Simulation summary

DFT-LDA gives ordered Mg0.5Zn0.5O (110) in No. 123 (8.6 Å film) an ionization energy of 4.73 eV.
GGA-PBE predicts that a 2D form of ordered Cd0.5Zn0.5Cl2 in No. 10 (1 layer) has an ionization energy of 7.84 eV.
HSE06@PBE gives HfGeO4 (100) in No. 65 (6.5 Å film) an ionization energy of 9.31 eV.
PW91 gives a sheet of HfZr2S6 an ionization energy of 6.38 eV.
GGA-PBE predicts that PbSnSe2 (100) in No. 129 (6.5 Å film) has an ionization energy of 4.50 eV.
GGA-PBE gives BeHg2Zn2Te5 (11-20) in No. 160 (4.4 Å film) an ionization energy of 5.35 eV.
HSE06+D4 gives SrCaSbI (110) in No. 123 (13.2 Å film) an ionization energy of 3.84 eV.
HSE06@PBE gives a (010)-cut slab of K2Au2GeSe4 (about 10 Å thick (on the ordered crystal's own axes), with Te for the outermost Se) an ionization energy of 5.57 eV.
r2SCAN meta-GGA predicts that Cd2ZnSSe2 (100) in No. 119 (4.2 Å film) has an ionization energy of 5.94 eV.
GGA-PBEsol gives CaMg2Bi2 (0001) in No. 164 (22.8 Å film) an ionization energy of 3.76 eV.
AM05 gives a (11-20)-cut slab of ordered Cd0.5Hg0.5Te (about 7 Å thick ({110} on the underlying cubic axes), with Se for the outermost Te) an ionization energy of 5.45 eV.
PBEsol+D3 gives Ca2NH (11-20) in No. 164 (5.3 Å film) an ionization energy of 2.62 eV.
PBE+D3(BJ) predicts that a 2D form of rhombohedral BiI3 (1 layer) has an ionization energy of 6.46 eV. In the lab, BiI3 (R-3) shows an ionisation energy of 6 eV (film, ultraviolet photoelectron spectroscopy).
GGA-PBEsol gives the (10-10) surface of Cu2InAlO4 in P-3m1 (10.6 Å film) an ionization energy of 4.94 eV.
HSE06@PBE gives the (110) surface of Mg2CdZnO4 in P4mm (11.1 Å film) an ionization energy of 5.94 eV.
GGA-PBEsol predicts that the (001) surface of ScInN2 in I41/amd (9.1 Å film) has an ionization energy of 3.85 eV.